Simulation summary

Calculations on Fe7Co (space group P2/m, no. 10) (+1.6% biaxial strain in (100), no Poisson relaxation) with DFT (PBE) yield a density of states within about 0.2 eV of the Fermi energy of 0.744 states/eV per atom, a degree of spin polarisation around EF of 19.14 %, a highest spin moment of any atom of 2.506 Bohr magnetons, a strain energy of 6.751 meV per atom and a direction-averaged in-plane stress σip (positive for tension) of 6.269 GPa.

With DFT (PBEsol), we obtain for Pb2BiNbO6 (space group P4/mmm, no. 123) a density of states within about 0.2 eV of the Fermi energy of 0.199 states/eV per atom.

With r2SCAN+rVV10, we obtain for RuIrGeSi (space group P2_1, no. 4) a density of states within about 0.2 eV of the Fermi energy of 0.665 states/eV per atom.

Calculations on TaAs (space group P-6m2) (+3% biaxial strain in the (0001) plane, other dimensions held) with rSCAN yield a density of states within about 0.2 eV of the Fermi energy of 0.159 states/eV per atom, a Fermi velocity averaged over the Fermi surface of 3.805 10⁵ m/s, a strain energy of 33.70 meV per atom and a direction-averaged in-plane stress σip (positive for tension) of 9.733 GPa.

Calculations on Nb4CrCN4 (space group R3m, no. 160) with r2SCAN+rVV10 yield a density of states within about 0.2 eV of the Fermi energy of 0.360 states/eV per atom, a degree of spin polarisation around EF of -6.70 % and a highest spin moment of any atom of 2.376 Bohr magnetons.

Calculations on WReSe2Te2 (space group P3m1, no. 156) with DFT (PBEsol) yield a density of states within about 0.2 eV of the Fermi energy of 0.582 states/eV per atom, a degree of spin polarisation around EF of 30.81 % and a highest spin moment of any atom of 0.484 Bohr magnetons.

Calculations on L12 Fe3Pd (space group Pm-3m) with revPBE yield a density of states within about 0.2 eV of the Fermi energy of 1.152 states/eV per atom, a Fermi velocity averaged over the Fermi surface of 3.071 10⁵ m/s, a degree of spin polarisation around EF of -74.08 % and a highest spin moment of any atom of 2.715 Bohr magnetons.

With SCAN, we obtain for MoPF (space group P-6m2, no. 187) (remark: doubtful) a density of states within about 0.2 eV of the Fermi energy of 0.843 states/eV per atom.

With LDA (VWN), we obtain for RuRe4 (space group I4/mmm, no. 139) (at 3 GPa) a density of states within about 0.2 eV of the Fermi energy of 0.970 states/eV per atom.

Calculations on Zr4AgCu (space group C2/m) (+0.75% uniaxial strain along [010]) with DFT-LDA yield a density of states within about 0.2 eV of the Fermi energy of 0.681 states/eV per atom.

Calculations on VMoH (space group Cm) with DFT (PBEsol) yield a density of states within about 0.2 eV of the Fermi energy of 0.402 states/eV per atom and a Fermi velocity averaged over the Fermi surface of 5.377 10⁵ m/s.

With r2SCAN+rVV10, we obtain for FePdNi2 (space group R3m) (-3% uniaxial strain along [0001]) a density of states within about 0.2 eV of the Fermi energy of 1.012 states/eV per atom, a Fermi velocity averaged over the Fermi surface of 3.112 10⁵ m/s, a degree of spin polarisation around EF of -72.40 % and a highest spin moment of any atom of 3.050 Bohr magnetons.

With PBE+D3(BJ), we obtain for WNbS4 (space group P-6m2) a density of states within about 0.2 eV of the Fermi energy of 0.423 states/eV per atom.

Calculations on Co (space group Fm-3m) with DFT-LDA yield a density of states within about 0.2 eV of the Fermi energy of 1.160 states/eV per atom, a Fermi velocity averaged over the Fermi surface of 3.680 10⁵ m/s, a degree of spin polarisation around EF of -66.71 % and a highest spin moment of any atom of 1.610 Bohr magnetons. When Co (cubic close-packed (fcc), nanocrystalline, Fm-3m) is measured, the ordered moment is 1.8 μB (film, 21.6 nm, for Co, 300 K, SQUID magnetometry).

Calculations on TaN (space group F-43m) (on the lattice of HfN) with DFT (PBE) yield a density of states within about 0.2 eV of the Fermi energy of 0.713 states/eV per atom and a Fermi velocity averaged over the Fermi surface of 3.587 10⁵ m/s.

Calculations on VOS (space group Pmn21) with DFT (PBEsol) yield a density of states within about 0.2 eV of the Fermi energy of 0.553 states/eV per atom, a degree of spin polarisation around EF of 20.04 % and a highest spin moment of any atom of 0.713 Bohr magnetons.

Calculations on AgCuCoSn (space group F-43m, no. 216) (at 10 GPa) with WC yield a density of states within about 0.2 eV of the Fermi energy of 0.681 states/eV per atom and a Fermi velocity averaged over the Fermi surface of 4.875 10⁵ m/s.

Calculations on Mo3IrPt2Si3 (space group P3m1, no. 156) with DFT (PBEsol) yield a density of states within about 0.2 eV of the Fermi energy of 0.439 states/eV per atom.

Calculations on Ru3Co2Ni (space group P-3m1, no. 164) (at the lattice parameters of Fe3Co2Ni) with DFT (PBE) yield a density of states within about 0.2 eV of the Fermi energy of 1.288 states/eV per atom, a degree of spin polarisation around EF of -34.85 % and a highest spin moment of any atom of 1.165 Bohr magnetons.

Calculations on Hf6BiSb (space group P-6m2, no. 187) with RPBE yield a density of states within about 0.2 eV of the Fermi energy of 1.237 states/eV per atom.

Calculations on AuCuSn2 (space group P-6m2, no. 187) (uniaxially strained by -3% along [1-100]) with DFT (PBEsol) yield a density of states within about 0.2 eV of the Fermi energy of 0.348 states/eV per atom, a strain energy of 4.778 meV per atom and a uniaxial stress σ (positive in tension) of -2.156 GPa.

With DFT (PBE), we obtain for In3NSb2 (space group P3m1, no. 156) a density of states within about 0.2 eV of the Fermi energy of 0.257 states/eV per atom.

With vdW-DF-cx, we obtain for hexagonal close-packed Ru (at 8 GPa) a density of states within about 0.2 eV of the Fermi energy of 0.747 states/eV per atom and a Fermi velocity averaged over the Fermi surface of 7.195 10⁵ m/s.

With DFT (PBEsol), we obtain for WC-type CrC (space group P-6m2) a density of states within about 0.2 eV of the Fermi energy of 0.314 states/eV per atom and a Fermi velocity averaged over the Fermi surface of 3.813 10⁵ m/s.

Calculations on CoTe2 (space group P-3m1) with DFT-LDA yield a density of states within about 0.2 eV of the Fermi energy of 0.514 states/eV per atom and a Fermi velocity averaged over the Fermi surface of 5.598 10⁵ m/s.

With r2SCAN meta-GGA, we obtain for FeNiP2Br2 (space group Pm, no. 6) (at 6 GPa) a density of states within about 0.2 eV of the Fermi energy of 0.519 states/eV per atom.

Calculations on BaPtIn (space group P-6m2) with DFT (PBEsol) yield a density of states within about 0.2 eV of the Fermi energy of 0.731 states/eV per atom and a Fermi velocity averaged over the Fermi surface of 4.486 10⁵ m/s.

Calculations on HfVN2 (space group P4/mmm) (-3.6% uniaxial strain along [100]) with DFT-LDA (remark: not the ground state) yield a density of states within about 0.2 eV of the Fermi energy of 0.783 states/eV per atom, a Fermi velocity averaged over the Fermi surface of 4.152 10⁵ m/s and a highest spin moment of any atom of 0.001 Bohr magnetons.

Calculations on BaSnNb2O6 (space group P4/mmm, no. 123) with DFT (PBE) yield a density of states within about 0.2 eV of the Fermi energy of 0.305 states/eV per atom.

With DFT (PBE), we obtain for PdO2 (space group I41/amd) (-1% uniaxial strain along [001]) a density of states within about 0.2 eV of the Fermi energy of 0.578 states/eV per atom, a strain energy of 0.943 meV per atom and a uniaxial stress σ (positive in tension) of -1.964 GPa.

Calculations on SnZrS2Se2 (space group P2/m, no. 10) with DFT-LDA yield a density of states within about 0.2 eV of the Fermi energy of 0.224 states/eV per atom.

Calculations on PtRhAl4 (space group P4/mmm, no. 123) with DFT (PBE) yield a density of states within about 0.2 eV of the Fermi energy of 0.425 states/eV per atom.